Computed values

Calculations on Li2TaBiO6 (R3) with M06-HF yield a theoretical minimum vertical band gap of 9.627 eV.
Calculations on CaInSeS (R3m) with PET-MAD-S 1.6 (machine-learned potential) yield a VRH shear modulus G of 27.28 GPa, an E_VRH of 68.88 GPa, a c11 of 76.32 GPa, a c12 of 26.95 GPa, a c13 of 36.21 GPa and a c33 of 86.50 GPa.
With LDA, we obtain for In2GaP2As (I-4m2, no. 119) a volume of 24.1 Å^3/atom.
With r2SCAN+D3(BJ)+SOC, we obtain for AlIn3Se8 (Cm, no. 8) (remark: doubtful: it includes the strain energy of another functional's geometry) an enthalpy of formation of -0.56 eV/atom.
With PBEsol, we obtain for CuZn2GaTe4 (I-42m, no. 121) a minimum optical phonon frequency ω_min at the Γ point (imaginary modes negative) of 54.42 cm⁻¹, a direction-averaged lattice contribution to the thermal conductivity at 300 K of 12.73 W/(m·K), a lattice thermal conductivity perpendicular to the c axis at 300 K of 12.74 W/(m·K), a lattice thermal conductivity in the c direction at 300 K of 12.73 W/(m·K) and an orientation-averaged phonon thermal conductivity at 300 K for isotopically pure material of 13.09 W/(m·K).
Calculations on NaZrPO5 (C2/c, no. 15) with PBEsol yield a volume of 12.8 Å^3/atom.
With HSE06, we obtain for Y2ZrCu3 (P-3m1, no. 164) an enthalpy of formation of -0.13 eV/atom.
Calculations on KNa2VO4 (I-42m, no. 121) (2.5 GPa) with PET-MAD-S 1.6 (machine-learned potential) (remark: without LO-TO splitting) yield a highest Γ-point phonon frequency of 834 cm⁻¹.
With HSE06, we obtain for rhombohedral BTO (R3m, no. 160) (remark: without LO-TO splitting) a highest Γ-point phonon frequency of 563 cm⁻¹. Experiment gives it a highest zone-centre phonon of 522 cm⁻¹ (single crystal, Raman scattering).
Calculations on GaAlPAs (R3m) (-2% uniaxial strain along [0001]) with PBEsol (remark: without LO-TO splitting) yield a highest Γ-point phonon frequency of 438 cm⁻¹.
Calculations on TaNb3B2C2 (Cm, no. 8) with PBEsol yield an enthalpy of formation of -0.41 eV/atom.
Calculations on Nb2H (C2/m, no. 12) with PET-OMAD-S (machine-learned potential) yield a B_0 of 167 GPa.